Simulation summary

SG4 run on HfIrCu₄ (No. 216), neutral H in an interstitial position, 24-atom cell, from the pure elements (remark: doubtful: it includes the strain energy of another functional's geometry) finished: formation energy = -0.12 eV
r2SCAN run on bismuth niobate (No. 88) finished: volume = 13.4 Å³/atom [lab value: BiNbO4 (P-1): volume 13.55 Å³/atom (diffraction)]
TASK run on Ag2ZnSiO4 (Pc), Se substituting for Zn, 1 in 4 finished: calculated widest gap near the Fermi level = 1.735 eV, calculated gap between filled and empty levels = 1.735 eV
r2SCAN+rVV10 run on PdNi3B2 (Fmm2), neutral Pd-on-Ni antisite (site 2 of 2), 36-atom cell finished: density of states within about 0.4 eV of the Fermi level = 0.542 states/eV per atom
BEEF-vdW run on Sc4ZnN3 (P63/mmc) finished: density of states within about 0.4 eV of the Fermi level = 0.408 states/eV per atom
PBEsol run on CoNi₃Cu₄ (No. 115), neutral Co-on-Ni antisite (next to 8 Cu and 4 Ni), 32-atom cell, from the pure elements finished: formation energy = 0.37 eV
PBEsol run on IrRh₂Pt₁₂ (No. 87) finished: formation energy = 0.01 eV/atom
PBEsol run on Nb₂IrRh (No. 123) finished: elastic constant C33 = 437.7 GPa, elastic constant C44 = 130.4 GPa, Poisson's ratio (Hill average) = 0.327
HSE06 run on TiAl₇ (No. 12) finished: density of states within about 0.4 eV of the Fermi level = 0.403 states/eV per atom
PBEsol run on VMoAs4 (Cm), (010) surface, 6.5 Å film finished: density of states within about 0.2 eV of the Fermi level = 0.470 states/eV per atom
PBEsol run on Zr2Ti2GeSi (P4mm), Al substituting for Si, 1 in 4 finished: density of states within about 0.4 eV of the Fermi level = 0.882 states/eV per atom
r2SCAN+D3(BJ)-ATM run on Sc₂CuS (No. 63), (110) surface plane, 10.5 Å film finished: surface energy = 1.69 J/m2
MS0 run on ordered In₀.₃₇₅Ga₀.₆₂₅As₀.₈₇₅Sb₀.₁₂₅ (No. 1), Al-for-Ga substitution (site 2 of 5), 1 in 10 (remark: doubtful: it includes the strain energy of another functional's geometry) finished: substitution energy = -0.53 eV
vdW-DF3-opt1 run on In₇As₅Sb₂ (No. 71) finished: density of states within about 0.4 eV of the Fermi level = 0.534 states/eV per atom
PBEsol+D3(BJ) run on ordered K₁.₅Rb₀.₅Al₂As₂O (No. 1) (remark: doubtful: it includes the strain energy of another functional's geometry) finished: energy of mixing from Rb2Al2As2O and K2Al2As2O in the C2/m structure = 2.940 meV/atom
r2SCAN run on V3W6Cr2 (C2/m) finished: volume = 14.4 Å³/atom